{"compound": "germanium", "method": "r2SCAN+rVV10", "remark": "without LO-TO splitting", "highest optical phonon frequency at Γ [cm⁻¹]": 299, "experiment": "highest zone-centre phonon 300.6 cm⁻¹ (diamond, Raman)"}
{"compound": "ferroelectric sodium nitrite", "method": "PBE", "remark": "without LO-TO splitting", "highest optical phonon frequency at Γ [cm⁻¹]": 1314, "experiment": "highest zone-centre phonon 1327 cm⁻¹ (powder, Raman)"}
{"compound": "stannite copper cobalt tin sulphide", "method": "AM05", "remark": "without LO-TO splitting", "highest optical phonon frequency at Γ [cm⁻¹]": 330}
{"compound": "wulfenite (lead molybdenum oxide)", "space_group": "No. 88", "method": "optB86b-vdW", "remark": "without LO-TO splitting", "highest optical phonon frequency at Γ [cm⁻¹]": 857, "experiment": "highest zone-centre phonon 876 cm⁻¹ (tetragonal wulfenite, powder, Raman spectroscopy)"}
{"compound": "hausmannite (manganomanganic oxide)", "method": "PBE0", "remark": "without LO-TO splitting", "highest optical phonon frequency at Γ [cm⁻¹]": 677, "experiment": "highest zone-centre phonon 660 cm⁻¹ (tetragonal spinel, single crystal, 300 K, Raman scattering)"}
{"compound": "zircon-type yttrium vanadate", "method": "PBE", "remark": "without LO-TO splitting", "highest optical phonon frequency at Γ [cm⁻¹]": 877, "experiment": "highest zone-centre phonon 890 cm⁻¹ (spontaneous Raman)"}
{"compound": "rock-salt cobaltous oxide", "method": "revPBE", "remark": "without LO-TO splitting", "highest optical phonon frequency at Γ [cm⁻¹]": 340, "experiment": "highest zone-centre phonon 335.7 cm⁻¹ (rocksalt, paramagnetic, single crystal, 295 K, infrared reflectivity)"}
{"compound": "double perovskite barium magnesium tungstate", "space_group": "No. 225", "method": "PBE+U", "remark": "without LO-TO splitting", "highest optical phonon frequency at Γ [cm⁻¹]": 782, "experiment": "highest zone-centre phonon 812 cm⁻¹ (powder, Raman)"}
{"compound": "EuF2", "space_group": "Fm-3m", "method": "B3LYP", "remark": "without LO-TO splitting", "highest optical phonon frequency at Γ [cm⁻¹]": 274}
{"compound": "tetragonal sodium tetrathioantimonate", "space_group": "No. 114", "method": "vdW-DF-cx", "remark": "without LO-TO splitting", "highest optical phonon frequency at Γ [cm⁻¹]": 375}
{"compound": "T′-neodymium copper oxide", "space_group": "No. 139", "method": "BLYP", "remark": "without LO-TO splitting", "highest optical phonon frequency at Γ [cm⁻¹]": 481, "experiment": "highest zone-centre phonon 510 cm⁻¹ (single crystal, 300 K, infrared reflectance)"}
{"compound": "rock-salt europium monoselenide", "space_group": "No. 225", "method": "rev-vdW-DF2", "remark": "without LO-TO splitting", "highest optical phonon frequency at Γ [cm⁻¹]": 145, "experiment": "zone-centre TO phonon 134 cm⁻¹ (cubic, 2 K, IR measurement)"}